1. BaMg2Bi2 in P-3m1, (01-11) surface: r2SCAN+rVV10 surface energy γ 0.46 J m⁻²
2. germanium in silicon (001) under bromine at Δμ = −0.58 eV: our DFT code (r2SCAN) surface energy γ 0.925 J m⁻², potential for clearing -1.08 eV, average surface stress τ$_{avg}$ 0.0298 N/m, phase-boundary distance 0.48 eV, ΔE (segregation) -0.0407 eV
3. NdInTe$_{4}$ in P4/nbm: r2SCAN+rVV10 E$_{f}$ -0.79 eV per atom
4. B-doped diamond (C) with a dopant concentration of 10^18.75 cm⁻³, annealed at 575 °C after growth at 900 °C and a hydrogen pressure of 10^−3 bar: VASP (PBEsol with hybrid band edges) (remark: hydrogen from H2 or its compound with the anion, whichever gives it the lower chemical potential; an upper limit) common logarithm of the compensating charge per cubic centimetre 12
5. boron nitride in P$\bar{6}$m2: HSE06+D3 computed energy band gap 5.70 eV; vs expt.: optical gap = 6.04 eV (deep-UV cryogenic micro-photoluminescence of the exciton)
6. LuPdAs in P$\bar{6}$2m: r²SCAN ρ$_{calc}$ 10.73 g cm⁻³, formation energy ΔE$_{cp}$ relative to the most competing phases 27 meV atom⁻¹, cohesive energy per atom 5.00 eV per atom, electronic DOS g(E$_{F}$) 0.11 per eV per atom
7. Nd$_{2}$Te$_{5}$ in Cmcm: r2SCAN+rVV10 (remark: 4f moments left out) net spin moment 0.00 Bohr magnetons per atom
8. PtGa in P213, compare: structure: RPBE volume calculated with the RPBE functional 15.68 Å^3/atom, RPBE enthalpy of formation ΔH$_{f}$ at 0 K -0.614 eV per atom; vs expt.: formation enthalpy = -115 kJ/mol (give or take 0.024, by direct synthesis calorimetry)